ordered Hf$_{0.2}$Zr$_{0.8}$O$_2$ (R$\bar{3}$m, no. 166), under 20 GPa by MACE-MPA-0 (machine-learned potential) → volume 10.5 Å³/atom
ZrNb$_5$CN$_5$ (P3m1, no. 156), +3% [11$\bar{2}$0] uniaxial strain by PET-OMat-S (machine-learned potential) → volume 11.4 Å³/atom
Ba4AlSn3 (Pmm2) by GGA-PBE → volume 39.8 Å³/atom
Se (P3$_1$21, no. 152) by PBE+D3(BJ) → volume 24.2 Å³/atom; vs lab value: volume 27.26 Å³/atom (diffraction)
tantalum ruthenium carbide (Ta$_3$RuC$_2$) (P6$_3$/mmc, no. 194) by GGA-PBEsol → volume 12.7 Å³/atom
aluminum titanium tantalum oxide (AlTiTaO$_6$) (P4$_2$nm, no. 102) by GGA-PBE → volume 10.6 Å³/atom
W-Ag compound WAg (Pm$\bar{3}$m, no. 221) by MACE-MPA-0 (machine-learned potential) → volume 16.7 Å³/atom
ordered ZnSn$_{0.5}$Ge$_{0.5}$O$_3$ (R3, no. 146), under 4 GPa by MACE-MPA-0 (machine-learned potential) → volume 10.8 Å³/atom
alpha-Ti by GGA-PBE → volume 17.4 Å³/atom; vs lab value: volume 17.64 Å³/atom (diffraction)
Si$_5$C$_3$Ge$_2$ (Cm, no. 8), +1.2% [001] uniaxial strain by GFN1-xTB (tight binding) (remark: doubtful: this method may have relaxed the cell to another structure than the given one) → volume 15.4 Å³/atom
Pb2HfRuO6 (C2/m) by SevenNet-l3i5 (machine-learned potential) → volume 13.4 Å³/atom
ZrOSe (P2$_1$3, no. 198) by SevenNet-l3i5 (machine-learned potential) → volume 17.1 Å³/atom